Simulation summary

Crystal, Space group, System, Theory, Remark, Volume [Å³ per atom], measured
CrFeCuIn, P4mm, under 8 GPa, SevenNet-l3i5 (machine-learned potential), not the ground state, 13.7, -
NaLiBa2As2, P-62m, biaxially strained by -1.5% in the (10-10) plane, GGA-PBE, -, 29.0, -
hafnium titanate, C2/m, biaxially strained by +3% in the (010) plane, GGA-PBE, -, 13.5, -
FeCo2Te4, C2/m, under 2.5 GPa, r2SCAN+rVV10, doubtful, 19.7, -
Fe4STe3, Pmm2, +2% biaxial strain in the (100) plane, GGA-PBEsol, doubtful, 20.7, -
Cu2InGaO4, C2/m, uniaxial [001] strain of -2%, r²SCAN, -, 12.2, -
PtSn4, Ccce, biaxially strained by -2% in the (001) plane, GGA-PBEsol, -, 22.8, unstrained PtSn4 (Ccce): volume 23.39 Å³/atom (diffraction)
Al2SeS, Pmn21, -, GGA-PBE, -, 25.4, -
Ba2CeSnO6, P4/mmm, -, MACE-MPA-0 (machine-learned potential), -, 16.2, -
RbHgF3, Pm-3m, +1% biaxial strain in the (001) plane, CHGNet 0.3.0 (machine-learned potential), -, 19.9, unstrained RbHgF3 (Pm-3m): volume 17.86 Å³/atom (diffraction)
Ta3VTe8, P3m1, -, PBE+D3(BJ), -, 25.0, -
Li2FeCuO4, I-4m2, uniaxial [001] strain of -1%, PET-OMat-S (machine-learned potential), -, 8.9, -
Rh3MnO6, Cmmm, -, PBE+U, -, 11.3, -
Co6PdNi, Pm, -4.5% biaxial strain in the (001) plane, GGA-PBEsol, -, 10.3, -
SbNbO4, Cmmm, -, MACE-MPA-0 (machine-learned potential), -, 14.0, SbNbO4 (Pna21): volume 13.47 Å³/atom (diffraction)
TiVN2, Pmm2, -1% biaxial strain in the (010) plane, PET-MAD-S 1.6 (machine-learned potential), -, 9.0, -
K3SbTe4, I-43m, -, GGA-PBEsol, -, 37.1, -
BaHgF2Cl2, R-3m, -, PBE+D3(BJ), -, 25.7, -
Ge15C, Amm2, -, SevenNet-0 (machine-learned potential), -, 21.8, -
scandium orthoaluminate, C2/c, under 8 GPa, SevenNet-l3i5 (machine-learned potential), -, 9.3, "ScAlO3 (Pnma) at ambient pressure: volume 9.30 Å³/atom (293 K, diffraction)"
Fe3Ge, Pm-3m, -, PET-OMat-S (machine-learned potential), -, 12.0, Fe3Ge (P63/mmc): volume 12.21 Å³/atom (diffraction)
ZrSnSSe3, P3m1, biaxially strained by +2.4% in the (0001) plane, r2SCAN+rVV10, -, 26.2, -
PbSnSeTe, R3m, biaxially strained by -3.6% in the (0001) plane, PET-OMat-S (machine-learned potential), -, 30.8, -
Cd6As3P, R-3m, -, GGA-PBEsol, -, 24.9, -